Measurements on BiSb3Te6 (alloy, R-3m) find a band gap of 0.17 eV (FTIR absorption edge). We ran r2SCAN+D4 on BiSb3Te6 (Cm) and found that its calculated largest eigenvalue gap in the neighborhood of the Fermi level is 0.373 eV and its calculated HOMO-LUMO energy gap ΔEHL is 0.373 eV.
When a neutral Cu vacancy in KCuNb2O6 (R32) (40-atom cell) is calculated with GGA-PBE, the net spin magnetization integrated over the cell is 1 μ_B and the max. atomic spin moment ms is 0.269 μ_B.
When the (0 0 1) face of monoclinic zirconia (P2_1/c) (film thickness 5.2 Å) is calculated with HSE06@PBE, the ionisation energy is 8.32 eV.
When MoSiC2 (P-4m2) is calculated with GGA-PBE, the D(E) averaged from about 0.4 eV below to about 0.4 eV above EF is 0.654 states/eV per atom.
We ran RPBE on the (0001) face of D019 SnNi3 (film thickness 8.4 Å) (remark: doubtful: it includes the strain energy of another functional's geometry) and found that its surface energy σ is 1.07 J m⁻².
We ran r²SCAN on PtSrAs (P6_3/mmc) and found that its volume per atom is 23.7 Å³/atom.
We ran PBE+D3 on the (10-10) face of ordered Sn0.5Ge0.5 (P6_3/mmc) (film thickness 13.3 Å) and found that its electron work function is 4.19 eV.
We ran rev-vdW-DF2 on ordered LiMgAs0.5P0.5 (P-4m2) and found that its volume per atom is 18.9 Å³/atom.
When a sheet of BiSnSbTe4 is calculated with GGA-PBEsol, the enthalpy of formation is -0.16 eV atom⁻¹.
We ran GGA-PBE on the neutral S self-interstitial (S_i) in Sn3WS8 (R-3m) (24-site supercell) and found that its largest host-atom relaxation distance is 1.049 angstrom.
As measured, GaAlO3 (alloy, R-3c) has a band gap of 6.45 eV (film, XPS energy-loss onset). We ran HSE06@PBE on GaAlO3 (R3c) and found that its calculated band gap Eg is 5.76 eV.
We ran GGA-PBE on the (10-11) face of hcp yttrium (film thickness 13.6 Å) (remark: doubtful: it includes the strain energy of another functional's geometry) and found that its surface energy σ is 1.00 J m⁻².
When the (1 0 0) face of Ni2LaGe2 (I4/mmm) (film thickness 4.2 Å) is calculated with GGA-PBEsol, the surface energy σ is 1.39 J m⁻².
When ordered MnSb0.5As0.5 (P-6m2) is calculated with GGA-PBEsol, the net magnetization is 1.48 μB/atom.
When the (11-20) face of SrRbCO3F (P-6m2) (film thickness 5.3 Å) is calculated with SevenNet-0 (machine-learned potential), the surface energy σ is 0.41 J m⁻².
We ran GGA-PBE on the (11-20) face of P2-type sodium cobalt oxide (film thickness 7.3 Å) and found that its surface energy σ is 1.49 J m⁻².